First-principles data

When Sc2LuAlO6 (P-6m2, #187) (external pressure of 6 GPa) is calculated with r2SCAN, the directional harmonic mean hole mass ⟨1/mh*⟩⁻¹ is 1.466 m₀.
When K2AgSbCl6 (Fm-3m, #225) is calculated with PBE, the volume is 30.6 Å³ per atom.
When Be3ZnSe4 (R3m, #160) is calculated with MACE-MPA-0+D3(BJ) (machine-learned potential), the volume is 18.4 Å³ per atom.
We ran HSE06 on rutile NiF2 and found that its calculated VBM–CBM gap is 5.99 eV. In the lab, it shows a band gap of 9.0 eV.
We ran PET-OMat-S (machine-learned potential) on MoNbCo6 (P4/mmm, #123) and found that its volume is 11.8 Å³ per atom.
We ran PET-OMat-S (machine-learned potential) on MnOsPtGa (R3m, #160) and found that its volume is 14.4 Å³ per atom.
We ran PET-OMat-S (machine-learned potential) on T2-Ta5B2Si (I4/mcm, #140) (remark: without LO-TO splitting) and found that its top zone-centre optical mode is 577 cm⁻¹.
We ran PBEsol on nickeline (NiAs) (P63/mmc) (at 2.5 GPa) and found that its volume is 13.8 Å³ per atom. Measurements on NiAs (P63/mmc) at ambient pressure find a volume of 14.07 Å³/atom (diffraction).